DFT results

Hg2Cd3S4Se (R3m, No. 160)
functional: Stillinger-Weber (force field)
V/N: 25.5 Å3/atom

L11 CoPt
functional: MACE-MPA-0 (machine-learned potential)
V/N: 13.7 Å3/atom
measured: CoPt (P4/mmm): volume = 13.34 Å³/atom (diffraction)

AlNbO4 (Cmmm)
functional: DFT (PBEsol)
V/N: 10.3 Å3/atom

Rh3Ni2Y (Cmmm, No. 65)
functional: DFT (PBEsol)
V/N: 15.0 Å3/atom

Ta4ZrC5 (Immm, No. 71)
functional: DFT (PBE)
V/N: 11.5 Å3/atom

Cd3ZnK4O6 (P1, No. 1)
functional: PBE+D3(BJ)
V/N: 17.7 Å3/atom

InAlN2 (P-4m2, No. 115)
functional: r2SCAN meta-GGA
V/N: 12.8 Å3/atom

Al6PSb3As2 (Pm, No. 6)
functional: r2SCAN meta-GGA
V/N: 25.6 Å3/atom

NiSi2 (I4/mcm, No. 140)
functional: SevenNet-l3i5 (machine-learned potential)
V/N: 12.4 Å3/atom
measured: NiSi2 (Fm-3m): volume = 13.17 Å³/atom (diffraction)

HfZrTiN3 (P3m1)
functional: r2SCAN meta-GGA
V/N: 11.1 Å3/atom

γ-CuBr
functional: MACE-MPA-0 (machine-learned potential)
V/N: 23.7 Å3/atom
measured: volume = 23.09 Å³/atom (diffraction)

GaB2N2As (Cm, No. 8)
functional: PET-MAD-S 1.6+D3(BJ) (machine-learned potential)
V/N: 9.9 Å3/atom

NiB (Cmcm)
functional: DFT (PBE)
V/N: 8.1 Å3/atom
measured: volume = 8.02 Å³/atom (diffraction)

CdZn3S2Te2 (Cmm2)
functional: PBE+D3(BJ)
V/N: 25.3 Å3/atom

TlGaTe2 (I4/mcm)
functional: WC
V/N: 30.0 Å3/atom
measured: volume = 30.48 Å³/atom (diffraction)

GaInN2 (Pmn2_1, No. 31)
functional: GFN1-xTB (tight binding)
V/N: 14.9 Å3/atom